Simulation summary

- K3S2O (space group P3): DFT (PBE) volume per atom 27.2 Å3/atom
- m-ZrO2: DFT (r2SCAN) volume per atom 11.8 Å3/atom [experimental value: volume = 11.73 Å³/atom (298 K, diffraction)]
- orthorhombic PtMo3Te8 (space group Pmm2): rVV10 volume per atom 26.9 Å3/atom
- cubic NaBi3 (space group Pm-3m): MACE-MPA-0 (machine-learned potential) volume per atom 30.6 Å3/atom
- monoclinic Ba3Pb7Ge2 (space group C2/m): PET-OMAD-S (machine-learned potential) volume per atom 31.2 Å3/atom
- tetragonal MgSnS2 (space group P4/mmm): DFT (PBE) volume per atom 21.8 Å3/atom
- triclinic Nb3WSe4S4 (space group P1): PBE+D3(BJ) volume per atom 19.8 Å3/atom
- tetragonal SrPd2BiP (space group I4mm): DFT (PBEsol) volume per atom 21.3 Å3/atom
- Al3Ga3P2As3Sb (space group Cm): GFN1-xTB (tight binding) volume per atom 23.1 Å3/atom
- orthorhombic PdSi: DFT (PBEsol) volume per atom 14.6 Å3/atom [experimental value: volume = 14.51 Å³/atom (diffraction)]
- FeCoB2 (space group Amm2): DFT (PBE) volume per atom 7.9 Å3/atom
- La2ScAlO6 (space group R-3): SevenNet-l3i5 (machine-learned potential) volume per atom 12.3 Å3/atom
- tetragonal RuNiSi2 (space group P4/mmm): DFT (PBEsol) volume per atom 11.7 Å3/atom
- L12 PdAu3: EAM (force field) volume per atom 16.4 Å3/atom
- rutile VO2: SevenNet-l3i5 (machine-learned potential) (remark: doubtful: it relaxed to a cell whose proportions differ from the given one's by over 8%) volume per atom 10.3 Å3/atom [experimental value: volume = 9.77 Å³/atom (diffraction)]
- B27 TiSi: DFT (PBE) volume per atom 14.9 Å3/atom
- TiO2(B) (space group C2/m): DFT (PBEsol) volume per atom 11.8 Å3/atom [experimental value: TiO2 (P42/mnm): volume = 10.38 Å³/atom (diffraction)]
- cubic ordered ZnTe0.75Se0.25 (space group P-43m): DFT (PBE) volume per atom 28.0 Å3/atom
- Ni4InSb (space group P-6m2): DFT-LDA volume per atom 13.0 Å3/atom
- trigonal In3AsSb2 (space group P-3m1): MACE-MPA-0 (machine-learned potential) volume per atom 26.9 Å3/atom
- PbZrO3 (space group P4mm): LAK volume per atom 15.1 Å3/atom [experimental value: PbZrO3 (Pbam): volume = 14.27 Å³/atom (100 K, diffraction)]
- tetragonal ordered Sn0.5Ge0.5O2 (space group I41md): DFT (PBE) volume per atom 11.2 Å3/atom
- wurtzite CdSe (space group P63mc): DFT (r2SCAN) volume per atom 28.9 Å3/atom [experimental value: volume = 28.05 Å³/atom (diffraction)]
- orthorhombic TaVN2 (space group Pmm2): DFT (PBEsol) volume per atom 9.6 Å3/atom